{"formula": "Ta2V4FeIr", "sg": "Pm", "xc": "PET-OMat-S (machine-learned potential)", "energy of formation [eV per atom]": -0.26}
{"formula": "Ni4 Rh1(110)", "sg": "I4/m, no. 87", "case": "4.0 Å thick film", "xc": "DFT-PBEsol", "density of states within about 0.2 eV of the Fermi level [states/eV per atom]": 2.070, "spin polarisation near the Fermi level [%]": -62.55, "largest spin moment on one atom [μB]": 0.859}
{"formula": "Ga1 Ta1 V2", "sg": "P4/mmm, no. 123", "case": "tin-for-gallium substitution, 25% Sn substitution", "xc": "DFT-HSE06", "density of states within about 0.4 eV of the Fermi level [states/eV per atom]": 0.618}
{"formula": "Au2InSn", "case": "(100) film, about 8 Å thick ({11-20} on the underlying hexagonal axes), with Bi for the outermost In", "xc": "DFT-PBEsol", "density of states within about 0.2 eV of the Fermi level [states/eV per atom]": 0.395}
{"formula": "NiCu2Al2", "case": "(010) film, about 7 Å thick ({001} on the underlying tetragonal axes), with Sn for the outermost Al", "xc": "DFT-r2SCAN", "work function [eV]": 4.46}
{"formula": "Mo1 Nb1 S6 V1", "case": "neutral sulfur vacancy defect (next to 1 Mo and 2 Nb) in a sheet, calculated in a cell of 27 atoms", "xc": "DFT (LDA)", "remark": "doubtful", "electron affinity [eV]": 6.11}
{"formula": "Al3 Ga1 Sb4", "sg": "I-42m, no. 121", "case": "indium-for-aluminum substitution (site 1 of 3), 1/12 substitution", "xc": "DFT-HSE06", "computed widest gap near the Fermi level [eV]": 1.341, "computed gap between filled and empty levels [eV]": 1.341}
{"formula": "Ca1 Ga1 La1 Si1", "sg": "Amm2, no. 38", "case": "neutral calcium vacancy defect, 28-atom supercell, elemental reference states", "xc": "DFT-r2SCAN", "defect formation energy [eV]": 2.56}
{"formula": "B-Nb2O5", "sg": "C2/c, no. 15", "case": "yttrium-for-niobium substitution, 8.33% Y substitution", "xc": "DFT-r2SCAN", "computed widest gap near the Fermi level [eV]": 1.862, "computed gap between filled and empty levels [eV]": 0.908, "experimental value": "undoped Nb2O5 (U3O8 type): band gap = 3.3 eV"}
{"formula": "cubic perovskite BaNbO3", "xc": "SevenNet-0 (machine-learned potential)", "volume [Å³ per atom]": 14.3, "experimental value": "volume = 13.18 Å³/atom (diffraction)"}
{"formula": "Br2 I2 O1 W1", "sg": "C2/m, no. 12", "case": "sulfur-for-bromine substitution, 16.7% S substitution", "xc": "rVV10", "density of states within about 0.4 eV of the Fermi level [states/eV per atom]": 0.490}
{"formula": "Nb2 Ta1 W8(001)", "sg": "C2/m, no. 12", "case": "13.7 Å thick film", "xc": "DFT-HSE06", "work function [eV]": 3.80}